Crystal & Space group & Case & Functional & Remark & Result & measured \\
\hline
cotunnite hafnia & - & Ni_{Hf} defect, on 1 of 8 sublattice sites & DFT-HSE06 & - & calculated widest gap near the Fermi level 2.735 eV; calculated gap between filled and empty levels 2.386 eV & undoped HfO2 (amorphous): band gap = 5.7 eV (electron energy loss spectroscopy) \\
rhombohedral lanthanum gallate & R3̄c & - & DFT-PBEsol & - & calculated widest gap near the Fermi level 3.701 eV; calculated gap between filled and empty levels 3.701 eV & LaGaO3 (Pnma): band gap = 4.4 eV \\
SnSrNa₂I₆ & R3 & Se_{I} defect (site 1 of 2), on 1 of 18 sublattice sites & DFT-PBEsol & - & calculated widest gap near the Fermi level 2.430 eV; calculated gap between filled and empty levels 0.135 eV & - \\
CdBe₂Se₃ & Fdd2 & P_{Se} defect (next to 3 Be and 1 Cd), on 1 of 12 sublattice sites & DFT-HSE06 & - & calculated widest gap near the Fermi level 2.917 eV; calculated gap between filled and empty levels 0.000 eV & - \\
Li2CoGeS4 & Pc & Al substituting for Co, 1 in 4 & DFT-HSE06 & doubtful & calculated widest gap near the Fermi level 1.187 eV & - \\
KNbO₃ (potassium niobate) & Amm2 & - & DD-RSH-CAM & - & calculated widest gap near the Fermi level 4.436 eV; calculated gap between filled and empty levels 4.436 eV & - \\
bridgmanite (magnesium metasilicate) & - & Sn_{Si} defect, 25% Sn substitution & optB88-vdW & - & calculated widest gap near the Fermi level 3.917 eV; calculated gap between filled and empty levels 3.917 eV & undoped MgSiO3 (enstatite, Pbca): band gap = 8.8 eV (300 K, normal-incidence specular reflectance) \\
Cu2CdGeSSe3 & P1 & Na substituting for Cd, 1 in 5 & DFT-HSE06 & - & calculated widest gap near the Fermi level 1.201 eV; calculated gap between filled and empty levels 0.000 eV & - \\
CdCaPH & P6₃mc & Lu_{Ca} defect, on 1 of 8 sublattice sites & DFT-HSE06 & - & calculated widest gap near the Fermi level 1.701 eV; calculated gap between filled and empty levels 0.000 eV & - \\
RuMgCaH₆ & F4̄3m & - & DFT-HSE06 & - & calculated widest gap near the Fermi level 4.168 eV; calculated gap between filled and empty levels 4.168 eV & - \\
Pd₂CrO₆ & - & neutral V_{O} defect (next to 1 Cr and 2 Pd) in a sheet, 27-atom simulation cell & PBEsol+U & doubtful: the run may have ended in a false, metastable or unconverged electronic or spin state & calculated widest gap near the Fermi level 0.221 eV; calculated gap between filled and empty levels 0.172 eV & - \\
GaAuSe₂ & Cc & - & DFT-HSE06 & - & calculated widest gap near the Fermi level 1.756 eV; calculated gap between filled and empty levels 1.756 eV & - \\